At the HSE06 level, KSr4B3N6 (space group Im-3m) shows a calculated bandgap energy of 2.88 eV.

According to r²SCAN+U, FeNbCl$_{6}$ (space group P1, no. 1) (remark: the magnetic order is undecided) has a magnetic moment per atom of 0.38 μB per atom.

At the r2SCAN level, Cs3GaCl6 (space group F-43m) shows a formation energy per atom of -1.95 eV atom⁻¹.

At the HSE06 level, TlCuO (space group I4/mmm) (no spin) shows a calculated minimum direct band gap of 1.34 eV and a density of 8.02 g/cm3.

According to r2SCAN, vanadium monoxide (VO) (space group Amm2, no. 38) has a density of 5.71 g/cm3 and an E$_{coh}$ of 5.96 eV atom⁻¹. Measurements on VO (Fm-3m) find a density of 5.5 g/cm³. Measurements on VO (cubic, Fm-3m) find a cohesive energy of 6.1555 eV per atom (0 K).

At the r²SCAN+U level, Li$_{3}$Co$_{2}$RuO$_{6}$ (space group C2, no. 5) (remark: the magnetic order is undecided) shows a magnetic moment per atom of 0.00 μB per atom.

According to r²SCAN+U+rVV10, RbMoBr3 (space group C2/c) has a calculated bandgap energy of 2.44 eV.

At the r2SCAN level, TlCuZnSe$_{2}$ (space group I$\bar{4}$m2, no. 119) shows a magnetic moment per atom of 0.00 μB per atom.

At the r2SCAN level, NaB$_{2}$F$_{7}$ (space group Pc, no. 7) shows a compression modulus of 7 GPa.

At the r²SCAN+rVV10 level, NbHSe2 (space group R3m) (no spin) shows a volume per atom of 17.0 Å3/atom.

According to r²SCAN+rVV10, HgC$_{2}$F$_{6}$ (space group R$\bar{3}$m, no. 166) has a magnetic moment per atom of 0.00 μB per atom.

According to PBEsol, CrMn2AlB4 (space group Pmmm) has a density of 5.78 g/cm3 and a DOS(E$_{F}$) of 0.40 per eV per atom.

According to r²SCAN+rVV10, ordered Mg$_{0.25}$Hg$_{0.75}$Se (space group P$\bar{4}$m2, no. 115) has a calculated minimum direct band gap of 0.12 eV.

According to the Hubbard-I limit (on PBEsol, with multiplets scaled to measurement), Sr2YbSbO6 (space group P21/c) has a Δ$_{CT}$ (occupied bands → 4f states) of 4.1 eV and a Ln valence from DFT+Hubbard-I of 3.

At the PBE level, ThNbN3 (space group Pnma) shows a magnetic moment per atom of 0.00 μB per atom.

At the r2SCAN level, Ba$_{2}$MnSb$_{2}$O (space group I$\bar{4}$m2, no. 119) shows a formation energy per atom of -1.36 eV atom⁻¹.

At the vdW-DF3-opt2 level, ordered Sr$_{0.5}$Ca$_{0.5}$Br$_{2}$ (space group R$\bar{3}$m, no. 166) shows a magnetic moment per atom of 0.00 μB per atom.

According to HSE06, CsKFe$_{4}$O$_{7}$ (space group P6$_{3}$mc, no. 186) has a largest atomic magnetic moment of 3.69 μ_B and a saturation magnetisation μ_0M_s of 0.00 T.

At the HSE06 level, CsLiGeF$_{6}$ (space group Imma, no. 74) shows a calculated bandgap energy of 5.81 eV.

At the r2SCAN level, Ba2CaWH6 (space group Fm-3m) shows a compression modulus of 58 GPa.

At the r²SCAN+U fit to orders, Monte Carlo level, cubic perovskite AgNiF$_{3}$ (transition: Néel) shows a Néel temperature from energy mapping of 216 K.

According to r2SCAN, CuAu-ordered GaAlAs2 (space group P-4m2) has a density of 4.48 g/cm3, an energy above the convex hull of competing phases of 4 meV per atom and an E$_{coh}$ of 3.58 eV atom⁻¹.

According to PBE, Ti$_{2}$NbInB$_{4}$ (space group P3m1, no. 156) (spin-restricted) has a volume per atom of 11.5 Å3/atom.

According to r2SCAN, Y$_{2}$Cr$_{4}$Al$_{3}$C$_{3}$ (space group C2/m, no. 12) has a formation energy per atom of -0.35 eV atom⁻¹.

According to r²SCAN+rVV10, Ca$_{2}$CoOsO$_{6}$ (space group R$\bar{3}$, no. 148) has a largest atomic magnetic moment of 2.66 μ_B, a saturation magnetisation μ_0M_s of 0.10 T and an unsigned degree of spin polarisation at E$_{F}$ of 100 %. Measurements on Ca2CoOsO6 (P21/c) find a saturation moment per atom of 0.177 μB (powder, 5 K, SQUID hysteresis loop to 5 T).

At the PBEsol+DMFT at 600 K with U = 6.8 eV level, tetragonal spinel MnV$_{2}$O$_{4}$ (space group I4$_{1}$/a, no. 88) (u: 6.8, double counting: following, kelvin: 600) shows a smaller of the magnetic-ion shares of the valence and conduction band edge states in DMFT, taken as 0 when no gap exists or a wide band sets it of 82 %.

According to r2SCAN, LiSrTaO$_{4}$ (space group P4/nmm, no. 129) has a formation energy per atom of -3.04 eV atom⁻¹.

According to r2SCAN, K$_{2}$PtC$_{2}$ (space group P$\bar{3}$m1, no. 164) has a volume per atom of 23.7 Å3/atom.

At the PBEsol+DMFT at 600 K with a fixed double counting level, CoThTe$_{3}$ (space group Cmcm, no. 63) (double counting: fixed, kelvin: 600) shows a smaller of the magnetic-ion shares of the valence and conduction band edge states in DMFT, taken as 0 when no gap exists or a wide band sets it of 0.0 %.

At the r²SCAN+rVV10 level, KNaNbOF$_{5}$ (space group P4/nmm, no. 129) shows a compression modulus of 38 GPa.

According to r2SCAN, LiEuBeF5 (space group P3) (remark: the magnetic order is undecided) has a largest atomic magnetic moment of 6.83 μ_B, a saturation magnetisation μ_0M_s of 0.94 T and a FM stabilisation energy against the most favourable competing order of 0.0 meV per magnetic atom.

At the PBEsol, harmonic level, Zr5TiO2 (space group P2221) shows a lowest Γ-point optical phonon frequency (PBEsol, negative if imaginary) of 71 cm-1, a PBEsol wavenumber of the highest mode at q = 0 with no LO-TO correction of 465 cm-1, a lowest phonon frequency at cell-doubling q-points (PBEsol, negative if imaginary) of 36 cm-1, a PBEsol frequency of the most unstable phonon mode (negative, or 0 if no mode is unstable) of 0 cm-1, an upper edge of the PBEsol phonon spectrum of 471 cm-1 and a mean vibrational frequency calculated with the PBEsol functional of 237 cm-1.